PBEsol predicts that NbO2 in I4/mmm has a volumetric mass density of 5.196 g/cm³, an average nearest-neighbour interatomic distance of 1.940 angstrom, an a of 8.927 angstrom, a c lattice constant of 4.007 angstrom and an avg. NN distance at the Nb site (4 neighbors) of 1.968 angstrom. Experiment gives NbO2 (I41/a) a density of 5.9 g/cm³ (single crystal, 293 K).
PBEsol predicts that Ba₃O₂Se in I4/mmm has a volumetric mass density of 5.351 g/cm³, an average nearest-neighbour interatomic distance of 2.713 angstrom, an a of 4.293 angstrom, a c lattice constant of 17.61 angstrom and an avg. NN distance at the Se site (6 neighbors) of 3.081 angstrom.
PBE gives InGaS₃ in R3̄ a volumetric mass density of 4.489 g/cm³, an average nearest-neighbour interatomic distance of 2.472 angstrom, an a of 6.423 angstrom, a c lattice constant of 17.44 angstrom and an avg. NN distance at the S site (4 neighbors) of 2.580 angstrom.
PBE gives A15 Nb₃Sb a volumetric mass density of 8.971 g/cm³, an average nearest-neighbour interatomic distance of 2.724 angstrom, an a of 5.293 angstrom and an avg. NN distance at the Sb site (12 neighbors) of 2.959 angstrom. As measured, it has a density of 9.126 g/cm³ (β-W) and a = 5.254 Å (50 K).